PbEuCl₄ (P4/mmm, no. 123) | r2SCAN meta-GGA | volume 28.2 Å³/atom
Cs₂HfTe₃ (Cmcm, no. 63) | r²SCAN+rVV10 | volume 43.8 Å³/atom
BiTh₂ON (P3m1, no. 156) | r²SCANh | volume 22.0 Å³/atom
barium monoferrite (BaFe₂O₄) (Ima2, no. 46) | r²SCAN+U | volume 15.7 Å³/atom; vs expt.: BaFe2O4 (Cmc21): volume 15.47 Å³/atom (diffraction)
YCo₂RhSi₂ (Imma, no. 74) | r2SCAN meta-GGA | volume 14.1 Å³/atom
GaCrS2 (R3m) | r²SCAN+rVV10 | volume 18.3 Å³/atom
AuSbTe (C2/m, no. 12) | r²SCAN+rVV10 | volume 25.9 Å³/atom
FeRuF₆ (R3̄, no. 148) | r²SCAN+rVV10 | volume 12.0 Å³/atom
CsTi4Hg4 (Cmmm) | r2SCAN meta-GGA | volume 25.2 Å³/atom
KInGe₂O₆ (C2/c, no. 15) | r2SCAN meta-GGA | volume 13.4 Å³/atom
CuB₃Se₅ (P1, no. 1) | r2SCAN meta-GGA | volume 17.1 Å³/atom
NiCrO₃ (R3c, no. 161) | r²SCAN+rVV10 | volume 9.2 Å³/atom
Ti₂Mo (I4/mmm, no. 139) | r2SCAN meta-GGA | volume 16.5 Å³/atom
zirconium phosphite (Zr(HPO₃)₂) (P3̄m1, no. 164) | r²SCAN+rVV10 | volume 12.3 Å³/atom; vs expt.: volume 12.89 Å³/atom (diffraction)
Sc₅Cl₄F₁₁ (P4/mmm, no. 123) | r2SCAN meta-GGA | volume 19.4 Å³/atom
K2S3O10 (C2) | r2SCAN meta-GGA | volume 15.6 Å³/atom